First-principles data

According to DD-PBE0, RbSe [Immm] has a theoretical Eg of 3.32 eV. At the HSE06 level, BeCuAgGeS4 [I-4] shows a theoretical Eg of 1.71 eV. At the rVV10 level, WSnSe3Te [P3m1] shows a mass density of 7.368 g cm⁻³, a nearest-neighbor distance averaged over all atoms of 2.827 Å, a lattice parameter a of 3.479 Å, a lattice parameter c of 28.68 Å and a mean Sn-site bond distance (CN = 6) of 3.057 Å. According to PBEsol, SnHg2ZnTe4 [Pmm2] has a ΔHf of -0.13 eV per atom. At the PET-OMat-S (machine-learned potential) level, Sc4LiCu [Cmmm] shows a ΔHf of -0.01 eV per atom. At the HSE06 level, RbK4AuAs2 [R-3m] shows a theoretical Eg of 1.43 eV. According to optPBE-vdW, Cr2AlGaS6 [Cm] (remark: doubtful) has an orientationally averaged effective hole mass (harmonic average) of 2.996 m_0. According to PBEsol+D3(BJ)-ATM, ZnRh2In [Fm-3m] (on the lattice of LiRh2In) has a lowest zone-center optical phonon frequency (negative if imaginary) of 189.1 cm⁻¹. According to TM, Ni5GeGa [P4/mmm] has a density of states N(E) averaged over approximately EF ± 0.2 eV of 0.905 states/eV per atom. At the PBEsol level, Al3BSb3As [Amm2] shows an atomic volume of 24.6 Å³ per atom. According to PBEsol, ZnHg3Te4 [R3m] has a ΔHf of -0.19 eV per atom. At the PBEsol level, Sc2InAlN4 [P3m1] shows an elastic stiffness coefficient c13 of 122.0 GPa, an elastic stiffness coefficient c33 of 154.9 GPa, an elastic stiffness coefficient c44 of 57.94 GPa, a polycrystalline Poisson's ratio ν (Hill average) of 0.349, a polycrystalline longitudinal sound velocity of 6.971 km/s and a S-wave velocity of the polycrystalline material of 3.357 km/s. According to vdW-DF-C09, antifluorite Mg2Si has a ΔHf of -0.16 eV per atom. Measurements on Mg2Si (Fm-3m) find a formation enthalpy of -67 kJ/mol, or -0.23 eV/atom. According to LDA, RuPd2NiGe2 [P-4m2] has a density of states N(E) averaged over approximately EF ± 0.2 eV of 0.781 states/eV per atom. According to PBEsol, ZrMoN [Pmn21] has a lowest zone-center optical phonon frequency (negative if imaginary) of 127.5 cm⁻¹, a λe-ph of 0.504 and an electron MFP at room temperature of 3.992 nm. At the HSEsol level, Ti2ZnGe [P4/mmm] (remark: without LO-TO splitting) shows an ω_max(Γ) of 348 cm⁻¹.